First-principles data

NiWO4 (P2/c), (010) surface by the study of adsorption in HSE06+D4 (starting from r²SCAN's structures) → ΔE_ads(H2O) at the HSE06-D4 level -0.98 eV, ΔE_ads(NH3) at the HSE06-D4 level -1.22 eV, E_ads(H2O) − E_ads(NH3) (HSE06+D4) 0.24 eV
Cs4Li3MgSbTe3 (C2/m), (001) surface by HSE06, as a correction to r²SCAN+rVV10 → ionisation potential at the HSE06 level 2.14 eV, depth of the HSE06 conduction band edge below the vacuum level at the most stable surface 0.00 eV
wurtzite InN by r²SCAN+rVV10 → formation energy from the elements -0.15 eV per atom; vs expt.: formation enthalpy -4.8 kcal/mol, or -0.104 eV/atom (298 K)
LiCuZnTe2 (Cm), no spin by HSE06 → calculated smallest valence-to-conduction band separation at the same k-point 1.70 eV, calculated density 5.23 g/cm^3
Sc8In23MoS48 (R3) by r²SCAN → G 31 GPa, Young's modulus E 82 GPa
CaO (P6_3/mmc, No. 194) by r²SCAN → G 69 GPa, Young's modulus E 173 GPa; vs expt.: CaO (Fm-3m): Young's modulus 181 GPa (polycrystal, 273 K); CaO (lime, Fm-3m): shear modulus 80.59 GPa (298 K)
Ce8BiTh3O24 (P2/m, No. 10) by HSE06 → calculated band gap E_g 1.38 eV
MgHg2Cd2Te5 (I-4m2) by r²SCAN+rVV10 → K_0 42 GPa
SrCa2Pb4S7 (C2/m) by HSE06 → calculated smallest valence-to-conduction band separation at the same k-point 2.43 eV
ZnCN2 (I-42d, No. 122) by HSE06 → formation energy from the elements -0.09 eV per atom
K2Zr6O4N5 (C2/m) by r²SCAN → magnetic moment 0.00 μB per atom
TaPt7 (P4/mmm, No. 123) by r²SCAN → calculated density 20.78 g/cm^3, energy above the lowest-energy combination of other phases 48 meV atom⁻¹, cohesive energy of the solid 6.39 eV per atom, electronic DOS g(E_F) 0.83 per eV per atom
tetragonal CuO (I4/mmm, No. 139) by r²SCAN+U+rVV10 → site magnetic moment (max.) 0.65 μB, μ_0M 0.00 T, E(lowest non-FM order) − E(FM) -149.5 meV per magnetic atom; vs expt.: CuO (C2/c): ordered moment 0.65 μB (for Cu)
Pb2HfO4 (P4_2/mbc, No. 135), (110)-oriented surface by r²SCAN → surface energy γ 0.35 J m⁻²
trirutile Cr2WO6 by HSE06 → cell volume per atom 10.3 A^3/atom; vs expt.: volume 10.35 Å³/atom (diffraction)
KThPt4 (F-43m), (110) surface by r²SCAN → surface energy γ 1.03 J m⁻²
RhTa7Nb7ReO40 (P1, No. 1) by r²SCANh → magnetic moment 0.00 μB per atom
CuHgBeGaTe4 (I-4, No. 82), (102)-oriented surface by r²SCAN+rVV10 → surface energy γ 0.42 J m⁻²
In2GaN3 (Cm, No. 8), (20-1)-oriented surface by r²SCAN (remark: may be polar) → surface energy γ 1.81 J m⁻²
BeCr2O4 (Pnma) by r²SCAN+U → magnetic moment 0.00 μB per atom
Ta4NiRuC (F-43m, No. 216) by r²SCAN → magnetic moment 0.00 μB per atom
SnS (P2_13, No. 198), H_{i} defect by r²SCAN+rVV10, against HSE06's band edges → donor CTL below the CB minimum 0.96 eV, acceptor transition level relative to the valence band maximum 1.15 eV, depth of the deepest CTL from the closest band edge 0.96 eV, defect formation energy of interstitial hydrogen in the +1 charge state for E_F at the top of the valence band 0.46 eV
Sc3Ag2Zn2 (I4/mmm, No. 139) by r²SCAN → formation energy from the elements -0.35 eV per atom
Ni2Pd3Pt5 (P4/mmm, No. 123), H_{i} defect by r²SCAN → E_b of one added H atom 0.04 eV, excess volume of the cell with one added H atom over the pristine cell 2.4 Å3, net cell magnetic moment change ΔM for one added H atom -1 μB, total moment difference M_tot(host) − M_tot(host + one H atom) 1.00 μB